1. Ge2Sc2Te5 in P3m1: optB88-vdW (remark: doubtful: it includes the strain energy of another functional's geometry) energy of formation -0.72 eV/atom
2. monoclinic copper(II) pyroarsenate in No. 5: DFT-PBE (remark: not the ground state) density of states within about 0.4 eV of the Fermi level 0.161 states/eV per atom, spin polarisation near the Fermi level -0.35 %, largest spin moment on one atom 0.587 μB
3. B1 aluminum nitride, biaxial ε∥ = +0.8%, (111) plane: GW (G0W0@PBE) calculated smallest direct gap 6.966 eV; vs lab value: AlN (F-43m): smallest direct gap = 5.93 eV (film, spectroscopic ellipsometry)
4. W2MoS6, atomically thin sheet, isotropic in-plane strain of +1%: DFT-PBEsol ionization energy 5.84 eV
5. orthorhombic PbPd3Se4 in No. 47: DFT-PBE density of states within about 0.2 eV of the Fermi level 0.492 states/eV per atom
6. tetragonal Sr3HfMn2O9 in No. 99: DFT (LDA) density of states within about 0.4 eV of the Fermi level 0.392 states/eV per atom, largest spin moment on one atom 2.565 μB
7. monoclinic YScTa2O8 in No. 3: GLLB-SC (remark: doubtful) mean electron mass 2.06 m_e
8. trigonal In2GaAs3 in No. 156: DFT-PBE (remark: without LO-TO splitting) top optical phonon 260 cm-1